Calculated properties

Task: estimate the GGA-PBEsol result for Li4Sr4Bi3Sb [I4mm].
Answer: heat of formation -0.9 eV atom⁻¹

Task: estimate the HSE result for a neutral native indium interstitial (In_i) in In7Te [Fm-3m] (32-atom simulation cell).
Answer: electronic density of states near the Fermi level (within about 0.4 eV) 0.385 states/eV per atom

Q: What does r²SCAN+SOC give for the (11-20) surface of Ba2PtPdGa6 [R-3m] (13.1 Å film) (remark: doubtful: it includes the strain energy of another functional's geometry)?
A: The specific surface energy is 0.8 J/m2.

Task: estimate the DD-PBE0 result for a gallium atom occupying an indium lattice site (GaIn) (site 3 of 3) in ordered InP0.6As0.4 [C2] (1/20 substitution).
Answer: calculated largest energy gap near the Fermi level 0.764 eV and calculated ε(lowest unoccupied) − ε(highest occupied) 0.764 eV
In experiments on InP0.6As0.4 (alloy, F-43m), the band gap is 0.93 eV (film, 4 K, photoluminescence).

Task: estimate the GGA-PBEsol result for an atomically thin sheet of Mg2Al2Se5 [P-3m1] (1L).
Answer: calculated energy gap 1.4 eV

Q: What does r²SCAN give for a cobalt atom occupying a palladium lattice site (CoPd) in L21 TiPd2In (1/16 substitution)?
A: The unit cell dimension a is 6.386 Å, the avg. dopant–NN distance (8 neighbors) is 2.725 Å and the change in average atomic volume is -0.699 %.

Q: What does GGA-PBEsol give for a neutral Nb vacancy in NbPdCu4 [F-43m] (24-atom cell)?
A: The electronic density of states near the Fermi level (within about 0.4 eV) is 0.480 states/eV per atom.

Task: estimate the HISS result for Si substituting for Se in cinnabar-type HgSe [P3221] (8.33% Si).
Answer: calculated ε(lowest unoccupied) − ε(highest occupied) 0.615 eV